Calculated properties

As measured, unstrained Mg3BN3 (P63/mmc) has a volume of 12.46 Å³/atom (diffraction). At the GGA-PBEsol level, Mg3BN3 (P4/mmm) (+0.75% biaxial strain in the (100) plane) shows a volume of 10.8 Å³ per atom.
According to GGA-PBEsol, La₃Au₃AsP₂H₃ (#146) has a bulk modulus of 93 GPa.